Computed values

Crystal, Space group, Case, Method, Mean atomic volume [Å³ per atom], experiment
KIF2, "P6_3/mmc, no. 194", -, WC, 25.7, -
SnPtS2Se2, "P-3m1, no. 164", +2% equibiaxial strain in (0001), r2SCAN+rVV10, 22.8, -
BaRh3B2, "P6/mmm, no. 191", -2% equibiaxial strain in (0001), HSE06, 13.4, -
orthorhombic tridymite (silicon dioxide), "C222_1, no. 20", under an applied pressure of 3 GPa, PBEsol, 13.4, SiO2 (C2221) at ambient pressure: volume 15.08 Å³/atom (diffraction)
In2Al5P3Bi4, "R3m, no. 160", -, r2SCAN+D3(BJ), 28.0, -
AgAlO2, P63/mmc, +1% biaxial strain in the (0001) plane, PET-OMAD-S (machine-learned potential), 11.2, unstrained AgAlO2 (P63/mmc): volume 11.09 Å³/atom (diffraction)
stannite Ag2CdGeSe4, -, -, r2SCAN, 26.5, -
ordered Sn0.4Ge0.6Se0.2Te0.8, "Imm2, no. 44", -, r2SCAN+rVV10, 28.3, -
ordered Zr0.5Ti0.5N, "P-6m2, no. 187", -, PET-OMat-S (machine-learned potential), 10.9, -
NbGa, "Cmcm, no. 63", -1% equibiaxial strain in (010), TM, 16.1, -
zinc tin antimonide, "I-42d, no. 122", +2.4% equibiaxial strain in (001), PBEsol, 31.7, -
β-Ti3Au, Pm-3n, -, PBEsol, 16.0, volume 16.54 Å³/atom (diffraction)
Rh3CoGa2, P2/m, -, HISS, 13.3, -
MnRu, "P4/mmm, no. 123", -, OFR2, 12.5, -
Nb2IrCo3, "R-3m, no. 166", -, PET-OMat-S (machine-learned potential), 13.6, -
Ti3Pt, Pm-3n, +2% biaxial strain in the (111) plane, PET-OMAD-S (machine-learned potential), 15.8, unstrained Ti3Pt (Pm-3n): volume 15.91 Å³/atom (diffraction)